Calculated properties

| Compound | Symmetry | Case | Functional | Remark | Volume [Å3/atom] | observed |
|---|---|---|---|---|---|---|
| ordered Zr0.5Ti0.5TaSi | Amm2 | at 9 GPa | PET-MAD-S 1.6 (machine-learned potential) | - | 15.8 | - |
| ZrGe3O8 | C2/m | at 6 GPa | DFT (PBE) | - | 10.5 | - |
| KO3 | I4/mcm | - | SevenNet-l3i5 (machine-learned potential) | - | 17.6 | volume 16.64 Å³/atom (253 K, diffraction) |
| alpha-quartz GeO2 | - | - | DFT (PBE) | - | 14.0 | volume 13.53 Å³/atom (diffraction) |
| chalcopyrite CuAlSe2 | I-42d | - | DFT (PBEsol) | - | 21.3 | volume 21.54 Å³/atom (diffraction) |
| double perovskite LiLa2RuO6 | - | - | DFT (PBE) | not the ground state | 12.6 | volume 12.20 Å³/atom (diffraction) |
| MnNiP | P-62m | - | MACE-MPA-0 (machine-learned potential) | - | 11.3 | - |
| 8H-SiC | P63mc | +1.5% biaxial strain in the (10-10) plane | PET-OMat-S (machine-learned potential) | - | 10.7 | unstrained SiC (8-layer polytype, P63mc): volume 10.34 Å³/atom (diffraction) |
| ordered Sn0.25Ge0.25Si0.5O2 | Pmmm | - | rigid-ion Morse (force field) | - | 9.5 | - |
| TiCo2Ta | P4/mmm | - | rSCAN | not the ground state; doubtful | 13.9 | - |
| PbSi3C2Ge2 | P3m1 | - | DFT (PBE) | - | 16.6 | - |
| cubic Laves phase LaAl2 | - | at 4.5 GPa | DFT (PBEsol) | - | 20.6 | - |